Calculated properties

C11b PdZr2 was studied in r2SCAN+rVV10, where its average volume per atom equals 19.8 Å^3/atom. In experiments on it, the volume is 19.87 Å³/atom (diffraction).
wolframite-type scandium tantalate was studied in DFT (r2SCAN), where its average volume per atom equals 11.6 Å^3/atom.
Within DFT (r2SCAN), Th4CuAl7H (thorium copper aluminum hydride) (No. 156) (NSP calculation) is found to have an average volume per atom of 21.4 Å^3/atom.
BaBe2As2 (barium beryllium arsenide) (No. 139) (NSP calculation) was studied in DFT (PBE), where its average volume per atom equals 19.9 Å^3/atom.
Within r2SCAN+rVV10, BaGaGeH (P3m1) is found to have an average volume per atom of 20.9 Å^3/atom.
intermetallic LuCoGa5 (No. 123) was studied in DFT (r2SCAN), where its average volume per atom equals 16.4 Å^3/atom.
Be4GaAsTe4 (R3m) was studied in r2SCAN+rVV10, where its average volume per atom equals 22.4 Å^3/atom.
Pb7PtI16 (lead platinum iodide) (No. 12) was studied in rev-vdW-DF2, where its average volume per atom equals 41.9 Å^3/atom.
Th3Ni4I (thorium nickel iodide) (No. 187) was studied in r2SCAN+rVV10, where its average volume per atom equals 22.6 Å^3/atom.
Within DFT (r2SCAN), intermetallic SmCuGa3 (No. 107) is found to have an average volume per atom of 18.0 Å^3/atom. Experiment gives it a volume of 18.13 Å³/atom (293 K, diffraction).
NaInSnO4 (sodium indium tin oxide) (No. 62) was studied in r2SCAN+rVV10, where its average volume per atom equals 12.3 Å^3/atom.
Within r2SCAN+rVV10, zinc orthophosphate (No. 2) is found to have an average volume per atom of 11.0 Å^3/atom. Experiment gives Zn3(PO4)2 (C2/c) a volume of 12.80 Å³/atom (diffraction).
Within DFT (PBE), Zr2Be2I (P-6m2) is found to have an average volume per atom of 18.1 Å^3/atom.
BaCa2(CO3)2F2 (Cmcm) was studied in DFT (r2SCAN), where its average volume per atom equals 13.2 Å^3/atom. As measured, BaCa2(CO3)2F2 (Cmcm) has a volume of 13.27 Å³/atom (diffraction).
Within HSE06+D3, TaOF2 (No. 65) is found to have an average volume per atom of 15.7 Å^3/atom.
ordered AlSb0.5As0.5 (No. 122) was studied in r2SCAN+D4, where its average volume per atom equals 25.7 Å^3/atom.
Within DFT (r2SCAN), LuAlI4 (lutetium aluminum iodide) (No. 13) is found to have an average volume per atom of 42.6 Å^3/atom.
Within r2SCAN+U, NaBaNiF7 (sodium barium nickel fluoride) (No. 2) (NSP calculation) is found to have an average volume per atom of 16.4 Å^3/atom.
Ca2Ir2Ge (calcium iridium germanide) (No. 71) was studied in DFT (r2SCAN), where its average volume per atom equals 20.4 Å^3/atom.
Within DFT (r2SCAN), ordered Mg0.5Zn0.5 (No. 227) (NSP calculation) is found to have an average volume per atom of 17.2 Å^3/atom.
Within r2SCAN+rVV10, VFe (Pm-3m) is found to have an average volume per atom of 12.4 Å^3/atom. Experiment gives it a volume of 12.32 Å³/atom (diffraction).
Within DFT (r2SCAN), CdAlCl4 (cadmium aluminum chloride) (No. 2) is found to have an average volume per atom of 29.2 Å^3/atom.
Ba2Pt (Pnnm) was studied in DFT (PBE), where its average volume per atom equals 43.9 Å^3/atom.
Within DFT (r2SCAN), Hf2Ge3Sb (No. 63) is found to have an average volume per atom of 19.2 Å^3/atom.
ScFe2Si2 (scandium iron silicide) (No. 139) was studied in DFT (r2SCAN), where its average volume per atom equals 14.4 Å^3/atom. Experiment gives ScFe2Si2 (Pbcm) a volume of 13.44 Å³/atom (diffraction).
Within r2SCAN+rVV10, PbPdO4 (lead palladium oxide) (No. 13) is found to have an average volume per atom of 12.3 Å^3/atom.
Within DFT (r2SCAN), Zr2ON2 (Ibca) is found to have an average volume per atom of 13.0 Å^3/atom.
Within DFT (r2SCAN), Cd3BeTe4 (cadmium beryllium telluride) (No. 115) is found to have an average volume per atom of 31.8 Å^3/atom.
Within r2SCAN+rVV10, WC-type tantalum mononitride is found to have an average volume per atom of 10.7 Å^3/atom. Experimentally, TaN (P-6m2) has a volume of 10.78 Å³/atom (diffraction).
Within r2SCAN+rVV10, TlBiAs2O8 (No. 5) is found to have an average volume per atom of 13.5 Å^3/atom.
CsCaBi (P4/nmm) was studied in r2SCAN+rVV10, where its average volume per atom equals 44.4 Å^3/atom.
intermetallic La3Ac (No. 221) was studied in DFT (PBE), where its average volume per atom equals 38.9 Å^3/atom.